Simulation summary

Ba2SeH2 (I4/mmm) was studied in DD-RSH-CAM, where its calculated smallest direct gap equals 3.685 eV.

Within SCAN+rVV10, GeF3 (Fm-3m) is found to have a formation energy of -2.4 eV/atom.

Within HSE06, CuBaAs2 (Cmcm) (biaxially strained by -0.5% in the (001) plane) is found to have a calculated band gap of 0.0 eV.

Bi4InTl3Ba4 (Cm) was studied in PBEsol, where its transverse speed of sound in a polycrystal equals 1.412 km/s and its elastic Debye temperature equals 138.5 K.

BaV2O6 (barium metavanadate) (C2/m) was studied in AM05 (remark: doubtful: it relaxed to a cell whose proportions differ from the given one's by over 8%), where its formation energy equals -2.7 eV/atom. As measured, BaV2O6 (C222) has a formation enthalpy of -2282 kJ/mol (298 K).

Within HSE06, NbPt2Zn3 (P4/mmm) (on the lattice of NbNi2Zn3) is found to have a density of states within about 0.2 eV of the Fermi level of 0.221 states/eV per atom.

Within SevenNet-0 (machine-learned potential), Pd4Ca2SiGeAs2 (Amm2) is found to have a lowest optical phonon at the zone centre (negative if imaginary) of 26.80 cm⁻¹.

AuSr2 (Fm-3m) (in the Ba2Au lattice) was studied in HSE06, where its density of states within about 0.2 eV of the Fermi level equals 0.691 states/eV per atom and its mean Fermi velocity equals 5.205 10⁵ m/s.

Within PBEsol, Ni9SnMn2 (P-3m1) is found to have a lowest optical phonon at the zone centre (negative if imaginary) of 106.0 cm⁻¹.

ZrSi3Ge4 (R3m) was studied in HSE06, where its formation energy equals 0.1 eV/atom.

Within M08-SO, K2Li2ThO4 (C2/m) (-1.5% biaxial strain in the (001) plane) is found to have a calculated smallest direct gap of 6.891 eV.

Within r2SCAN+rVV10, SnPb4S4Se (R3m) is found to have a volume of 26 Å³/atom.

Within WC, CsBrF2 (Pnnm) (at 2 GPa) is found to have a calculated smallest direct gap of 3.544 eV.

Within PBEsol, CsCl-type InPd (under uniaxial strain of +2.25% in the [111] direction) is found to have a density of states within about 0.2 eV of the Fermi level of 0.355 states/eV per atom, a mean Fermi velocity of 9.882 10⁵ m/s, an energy relative to the unstrained cell of 3.646 meV/atom and a uniaxial stress, positive in tension of 3.098 GPa.

Within r2SCAN, BiTeS (P1) is found to have a calculated band gap of 0.8 eV.

PtRhLaCa (Amm2) was studied in PBEsol (remark: doubtful: it relaxed to a cell whose proportions differ from the given one's by over 8%), where its volume equals 22 Å³/atom.

B5N4P (Imm2) was studied in PET-OMat-S (machine-learned potential), where its lowest optical phonon at the zone centre (negative if imaginary) equals 299.1 cm⁻¹.

Within PBEsol+SOC, PtCo2Ti (P4/mmm) is found to have a density of states within about 0.2 eV of the Fermi level of 0.907 states/eV per atom, a largest spin moment on one atom of 1.067 μB and a largest orbital moment on one atom, in size of 0.064 μB.

GaNi2IrB (P4/mmm) was studied in PET-OMat-S (machine-learned potential) (remark: without LO-TO splitting), where its highest zone-center phonon equals 712 cm-1.

Within evGW0@r2SCAN, Ga3CuAs2Te2 (P-4m2) (+1% (110) biaxial strain, out-of-plane dimension fixed) is found to have a calculated smallest direct gap of 0.578 eV.

ordered Sn0.5Si0.5C3 (P3m1) was studied in r2SCAN, where its density equals 4.854 g/cm³, its mean distance to the nearest neighbour equals 1.619 Å, its lattice constant a equals 2.929 Å, its lattice constant c equals 10.08 Å and its mean distance from the C site to its 4 nearest neighbours equals 1.753 Å.

Within rVV10, LiO2Cl (Cmcm) (P = 3 GPa) is found to have a volume of 13 Å³/atom. When LiO2Cl (P42/ncm) at ambient pressure is measured, the volume is 14.35 Å³/atom (293 K, diffraction).

BaCa4Cd (P4/mmm) (-1.5% biaxial strain in the (001) plane) was studied in AM05, where its lowest optical phonon at the zone centre (negative if imaginary) equals 40.56 cm⁻¹.

Within r2SCAN, TaTi2LuO8 (I-4m2) is found to have a density of 6.586 g/cm³, a mean distance to the nearest neighbour of 1.854 Å, a lattice constant a of 6.804 Å, a lattice constant c of 6.315 Å and a mean distance from the Lu site to its 8 nearest neighbours of 2.324 Å.